Computed values

When Ge$_3$Si$_7$ in R3m, no. 160 is calculated with PET-OMAD-S (machine-learned potential) (remark: without LO-TO splitting), the top optical phonon is 491 cm-1. When Ge3Si7 (alloy, Fd-3m) is measured, the highest zone-centre phonon is 499 cm⁻¹ (film, Raman).
When InAl$_7$N$_8$ in P3m1, no. 156 is calculated with HSE06@PBE, the calculated smallest direct gap is 2.596 eV.
We ran GGA-PBE on Hf$_2$Ta$_3$CrC$_6$ in Cm, no. 8 and found that its net moment is 0.2 μB/atom.
We ran LDA on wurtzite indium monoantimonide and found that its volume is 33 Å³/atom. Experiment gives InSb (F-43m) a volume of 33.85 Å³/atom (diffraction).
When Hf2Si3C3Sn2 in R3m (on the lattice of Ge2Si3C3Sn2) is calculated with LDA, the calculated band gap is 0.0 eV.
When SbTe in P$\bar{3}$m1, no. 164 is calculated with PBE+D3(BJ), the calculated band gap is 0.0 eV.
We ran HSE06@PBE on CdZnSnGeO$_6$ in R3, no. 146 and found that its calculated band gap is 3.2 eV.
When Sr2RuSnO6 in I4/m (+0.5% biaxial strain in the (100) plane) is calculated with BLYP (remark: not the ground state), the net moment is 0.2 μB/atom.